Computed values

G0W0+BSE gives trigonal rubidium hexachlorostannate(IV) (space group P-3m1) an E_b (lowest direct exciton) of 1.516 eV, an E_opt (first bright exciton) of 4.650 eV and an index of refraction at 589 nm (excitons included) of 1.700. Measurements on Rb2SnCl6 (Fm-3m) find a refractive index of 1.665 (powder, at 589 nm, grain immersion in white light).

HSE06+BSE gives monoclinic Ca1 O8 P2 Zr1 (space group C2/m) an E_b (lowest direct exciton) of 1.023 eV, an E_opt (first bright exciton) of 4.710 eV and an index of refraction at 589 nm (excitons included) of 1.830.